MAX-phase InZr2N
functional: AM05
remark: doubtful: it includes the strain energy of another functional's geometry
energy of formation: -1.28 eV per atom

Mo7W5 (P2/m), biaxially strained by +2% in the (001) plane, cell otherwise fixed
functional: DFT (r2SCAN)
energy relative to the unstrained cell: 24.78 meV/atom
mean in-plane stress, positive in tension: 12.36 GPa

Mn8V3Ti (P-4m2)
functional: PBEsol+DMFT
largest lasting moment of a d shell in the paramagnet: 0.461 μB
largest instantaneous moment of a d shell: 2.029 μB
mass enhancement of the quasiparticles: 1.478

CrGa2TeO8 (Cmmm), biaxially strained by -2.4% in the (001) plane
functional: DFT-PBEsol
density of states within about 0.4 eV of the Fermi level: 0.177 states/eV per atom
spin polarisation near the Fermi level: 86.84 %
largest spin moment on one atom: 1.947 μB
mean in-plane stress, positive in tension: -9.262 GPa

SnGaFe6 (P4/mmm)
functional: PBEsol+DMFT
computed band gap: 0.00 eV

RaAs2O6 (P-31m)
functional: PET-MAD-S 1.6 (machine-learned potential)
elastic constant C44: 46.40 GPa
Poisson's ratio (Hill average): 0.280
longitudinal speed of sound in a polycrystal: 5.378 km/s
transverse speed of sound in a polycrystal: 2.972 km/s
elastic Debye temperature: 409.0 K

Ru2O2I3Br (C2)
functional: rev-vdW-DF2
remark: doubtful
density of states within about 0.2 eV of the Fermi level: 0.500 states/eV per atom

Ni3Pd5Fe2 (C2/m)
functional: MACE-MPA-0 (machine-learned potential)
lowest optical phonon at the zone centre (negative if imaginary): 81.52 cm⁻¹

IrGa (P63/mmc)
functional: rev-vdW-DF2
remark: doubtful: it includes the strain energy of another functional's geometry
energy of formation: -0.16 eV per atom
measured: IrGa (Pm-3m): formation enthalpy = -86.6 kJ/mol (298 K, direct synthesis calorimetry)

ZnCa2AsSb (Cmc2_1)
functional: DFT-PBEsol
remark: doubtful: the gap is so narrow that the bands may be inverted
mean electron mass: 0.31 electron masses

Sc5Ag4In (P4/mmm), +2.25% biaxial strain in the (001) plane
functional: SevenNet-l3i5 (machine-learned potential)
energy relative to the unstrained cell: 2.777 meV/atom
mean in-plane stress, positive in tension: 1.024 GPa

GaAl4Zn3 (R-3m)
functional: DFT-PBEsol
volume: 15.6 Å³ per atom

Pt3Fe (I4/mmm), biaxially strained by +1.5% in the (001) plane
functional: DFT-PBEsol
mean in-plane stress, positive in tension: 4.074 GPa

Ga2NiTa (P4/mmm)
functional: RPA@r2SCAN
energy of formation: -0.29 eV per atom

Pb2Rh (Fddd)
functional: DFT-PBEsol
density of states within about 0.4 eV of the Fermi level: 0.581 states/eV per atom

AgMoCl6 (R-3)
functional: DFT (r2SCAN)
energy of formation: -0.94 eV per atom